Simulation summary

Task: estimate the DFT-r2SCAN result for HfNiGa in P-62m.
Answer: formation energy -0.68 eV/atom

Task: estimate the DFT-r2SCAN result for Li2GeIrO6 in P2/c.
Answer: shear modulus μ 63 GPa and modulus of elasticity 162 GPa

Q: What does r2SCAN+rVV10 give for Cr2RuS5 in P63/mmc?
A: The formation energy is -0.72 eV/atom.

Task: estimate the r2SCAN+rVV10 result for AuTaSe in Cc (remark: the magnetic order is undecided).
Answer: magnetic moment 0.07 Bohr magnetons per atom

Task: estimate the DFT-r2SCAN result for CaAgSF in P4/nmm.
Answer: bulk elastic modulus 72 GPa

Q: What does DFT-r2SCAN give for SrMn2GaAsO3 in I4mm?
A: The altermagnetic (AM) stabilisation energy ΔE = min(E_non-AM) − min(E_AM) is -4.6 meV per magnetic atom.

Q: What does r2SCANh give for GaTi2SbO8 in P2/c?
A: The calculated VBM–CBM gap is 4.14 eV.

Task: estimate the classical Monte Carlo in a field (on HSE06's couplings and r2SCAN+U's moments) result for Bi2NiMnO6 in C2/c.
Answer: maximum volumetric magnetic entropy change for a field change of 5 T 28 mJ/(cm³ K) and maximum magnetic entropy change for a field change of 5 T 3.2 J/(kg K)

Q: What does r2SCAN+U give for SrCeMnCrO6 in P21?
A: The maximum on-site magnetic moment is 3.25 μB, the magnetic polarization J is 0.00 T and the lowest energy among non-FM spin configurations, referenced to FM is -5 meV per magnetic atom.

Measurements on YNbO4 (C2/c) find an optical gap of 4.1 eV (absorbance spectrum).
Q: What does SCAN give for YNbO4 in P2/c?
A: The calculated minimum vertical gap between the valence and conduction bands is 4.19 eV.

Q: What does DFT-r2SCAN give for Ac2Ge3O9 in I23?
A: The formation energy is -2.53 eV/atom.

Task: estimate the r2SCAN+rVV10 result for La2Zn3P4 in P-3m1.
Answer: calculated minimum vertical gap between the valence and conduction bands 0.73 eV

Task: estimate the r2SCAN+rVV10 result for Cu2SnPS4F in P2_1.
Answer: calculated VBM–CBM gap 1.34 eV

Task: estimate the diffusion Monte Carlo on cohesion (with LDA's fixed nodes) result for beta-ZnMoO4.
Answer: atomisation energy per atom calculated with diffusion QMC 4.87 eV/atom

Task: estimate the r2SCAN+U result for the (512) surface of La5Cr5O14 in C2.
Answer: γ_surf 1.32 J/m²

Task: estimate the DFT-r2SCAN result for ScSi in Cmcm.
Answer: volume 19.5 A^3/atom

Task: estimate the DFT-r2SCAN result for LaCu2Au4 in P2_12_12_1.
Answer: ρ 13.57 g cm⁻³, signed distance to the hull of all other phases (positive above) 39 meV per atom, energy of cohesion 4.07 eV/atom and density of states at the Fermi level 0.43 per eV per atom

Task: estimate the DFT-r2SCAN result for TiSnSi in Cmcm.
Answer: ρ 5.67 g cm⁻³, signed distance to the hull of all other phases (positive above) 101 meV per atom, energy of cohesion 4.63 eV/atom and density of states at the Fermi level 0.40 per eV per atom

Task: estimate the PBEsol+DMFT at 600 K with a fixed double counting result for Co2Pt in P-3m1 (double counting: fixed, kelvin: 600).
Answer: magnetic-ion share of the DMFT DOS at the gap edge where that share is smaller (0 if gapless or if a wide band sets the gap) 0.00 %

Q: What does r2SCAN+rVV10 give for ZnTiSb2O6 in P2_1/c?
A: The formation energy is -1.91 eV/atom.

Q: What does DFT-r2SCAN give for Li4O3 in R3m?
A: The volume is 8.1 A^3/atom.

Task: estimate the r2SCAN+rVV10 result for C3HBN in P-3m1.
Answer: shear modulus μ 104 GPa and modulus of elasticity 249 GPa

Task: estimate the r2SCAN+rVV10 result for LaNi2Au3Sb4 in Pm.
Answer: formation energy -0.38 eV/atom

Q: What does r2SCAN+U+rVV10 give for AgVNO5 in C2?
A: The formation energy is -1.17 eV/atom.

Task: estimate the DFT-HSE06 result for Mg3VO4 in Cmmm.
Answer: calculated minimum vertical gap between the valence and conduction bands 3.20 eV

Experimentally, Pt3Ge2 (Pnma) has a volume of 15.83 Å³/atom (diffraction).
Q: What does DFT-r2SCAN give for Pt3Ge2 in Cmcm?
A: The volume is 16.2 A^3/atom.

Q: What does DFT-r2SCAN give for BiRuO4 in Fdd2?
A: The ρ is 8.10 g cm⁻³, the signed distance to the hull of all other phases (positive above) is 119 meV per atom, the energy of cohesion is 4.40 eV/atom and the density of states at the Fermi level is 0.15 per eV per atom.

Q: What does r2SCAN+rVV10 give for the (015) surface of ZnSn2Sb2 in Imma?
A: The γ_surf is 0.64 J/m².

Q: What does DFT-r2SCAN give for HgSnAs2 in Pmma?
A: The magnetic moment is 0.00 Bohr magnetons per atom.

Q: What does r2SCAN+U give for Cu3PdO4 in Pmmm?
A: The maximum on-site magnetic moment is 0.66 μB, the magnetic polarization J is 0.00 T and the lowest energy among non-FM spin configurations, referenced to FM is -42 meV per magnetic atom.

Task: estimate the DFT-r2SCAN result for NbMo3Fe4Si3P in Pm.
Answer: calculated VBM–CBM gap 0.00 eV

In experiments on Co0.75Mn0.25 (alloy, Fm-3m), the ordered moment is 0.6 μB (for Co, average moment) and the saturation moment per atom is 0.5 μB (magnetisation).
Task: estimate the DFT-PBEsol result for MnCo3 in Pm-3m.
Answer: maximum on-site magnetic moment 2.06 μB, magnetic polarization J 0.41 T, Fermi-level spin polarization magnitude 34 % and lowest energy among non-FM spin configurations, referenced to FM 96 meV per magnetic atom